Calculated properties

* ZrTi3O8 (C222), -3% uniaxial strain along [001]: GFN1-xTB (tight binding) (remark: doubtful) electron band mass 1.24 m0
* RhPtAl2 (P4/mmm): DFT-PBEsol lowest zone-center optical phonon frequency (negative if imaginary) 104.9 cm^-1
* MgSnZnO3 (P3m1): DFT-r2SCAN hole eff. mass (directional harmonic avg.) 4.008 m0
* Sn3Se5S, isolated sheet: DFT (LDA) hole eff. mass (directional harmonic avg.) 0.385 m0
* LaNbO4 (Cmmm): DFT-PBE hole eff. mass (directional harmonic avg.) 1.354 m0
* NiBi2 (P31m): DFT-PBE compression modulus 40 GPa
* Mo9PtNiCu (P4mm), +0.8% biaxial strain in the (001) plane: MACE-MPA-0 (machine-learned potential) cell volume per atom 15 Å³/atom
* Sn2Si (Imma), +0.5% uniaxial strain along [010]: DFT-r2SCAN cell volume per atom 30 Å³/atom
* SrLaInO4 (I4mm): DFT-PBE electron band mass 0.37 m0
* AuAlSb4O12 (P2/m), +1.6% biaxial strain in the (010) plane: DFT-PBE cell volume per atom 13 Å³/atom
* InBSbAs (R3m): DFT-PBE crystal density 6.135 g/cm3, mean nearest-neighbour distance 2.321 angstrom, unit cell dimension a 3.343 angstrom, c lattice constant 27.04 angstrom, mean distance between the boron site and the 4 closest atoms 2.115 angstrom
* ZnTiO3 (R-3), on the lattice of CdTiO3: DFT-HSE06 computed bandgap energy 4.7 eV [lab value: unstrained ZnTiO3 (R-3): band gap = 3.1 eV]
* Cs2FeCdGe6N6 (Fm-3m): TPSS (remark: doubtful: it includes the strain energy of another functional's geometry) ΔH_f 0.7 eV/atom
* Al2O3 (R-3), +0.8% biaxial strain in the (0001) plane: PET-OMat-S+D3(BJ) (machine-learned potential) cell volume per atom 9 Å³/atom [lab value: unstrained Al2O3 (R-3c): volume = 8.48 Å³/atom (diffraction)]
* Li3SrAlTe4 (P-43m), +1% biaxial strain in the (001) plane: DFT-r2SCAN hole eff. mass (directional harmonic avg.) 0.843 m0
* MoB2 (P63/mmc): r2SCAN+rVV10 compression modulus 316 GPa [lab value: MoB2 (R-3m): bulk modulus = 296 GPa (powder, synchrotron XRD in diamond anvil cell)]